{"formula": "WSi3C4", "sg": "P3m1, trigonal", "xc": "PBEsol", "remark": "without LO-TO splitting", "ω_max(Γ) [1/cm]": 818}
{"formula": "InGaO2", "sg": "P4mm", "xc": "LDA", "formation energy [eV per atom]": -1.35}
{"formula": "AlSc5N6", "sg": "C2/m, monoclinic", "xc": "PBE", "average volume per atom [Å^3/atom]": 11.0}
{"formula": "Zn2LaSbO6", "sg": "R-3", "xc": "revTPSS", "remark": "doubtful: it includes the strain energy of another functional's geometry", "formation energy [eV per atom]": -1.99}
{"formula": "TiLaO2S", "sg": "P4/mmm, tetragonal", "xc": "r2SCAN", "unit-cell parameter a [angstrom]": 3.990, "lattice parameter c [angstrom]": 4.765, "ρ [g/cm³]": 5.490, "nearest-neighbor distance averaged over all atoms [angstrom]": 2.238}
{"formula": "As2S3", "sg": "C2/m", "xc": "HSE06", "calculated direct band gap [eV]": 1.634, "experimental value": "As2S3 (phase not stated): smallest direct gap 2.8 eV (single crystal, absorption)"}
{"formula": "paraelectric LiNbO3", "sg": "R-3c", "case": "-2% biaxial strain in the (11-20) plane", "xc": "PET-OMAD-S (machine-learned potential)", "average volume per atom [Å^3/atom]": 10.3, "experimental value": "unstrained LiNbO3 (R-3c): volume 10.29 Å³/atom (diffraction)"}
{"formula": "BYNO", "sg": "Fm-3m, cubic", "xc": "PBE0@PBE", "calculated direct band gap [eV]": 5.523, "experimental value": "band gap 3.8 eV (powder, diffuse reflectance)"}